| formula | space group | functional | calculated Eg [eV] | expt. |
|---|---|---|---|---|
| Si₂O₃Cl₂ | I-42d | HSE06 | 7.5 | - |
| LaNiF₆ (lanthanum nickel fluoride) | R-3 | HSEsol | 3.3 | - |
| intermetallic K₂Ba | P6₃/mmc | r2SCAN+rVV10 | 0.0 | - |
| BiMg₂ScO₆ (bismuth magnesium scandium oxide) | R3 | HSE06 | 3.6 | - |
| K2SeCl4 | I4/mmm | r2SCAN+rVV10 | 2.4 | - |
| MgCa₂Li₂SiN₄ | C2/m | r²SCAN | 1.8 | - |
| lithium zinc nitride (LiZnN) | Pnma | HSE06 | 1.9 | LiZnN (F-43m): band gap = 1.91 eV (at an unstated temperature) |
| Cd₂AlPaO₆ (cadmium aluminum protactinium oxide) | P2₁/c | HSE06 | 3.6 | - |
| Sc₆Pb₂N₃S₂ | P-3m1 | r²SCAN | 0.0 | - |
| K₂Zn₂PdO₄ (potassium zinc palladium oxide) | Pbam | HSE06 | 3.0 | - |
| ZnGaBr₃ (zinc gallium bromide) | P2₁/c | HSE06 | 4.1 | - |
| Li4RuH6 | P4/mnc | HSE06 | 4.0 | - |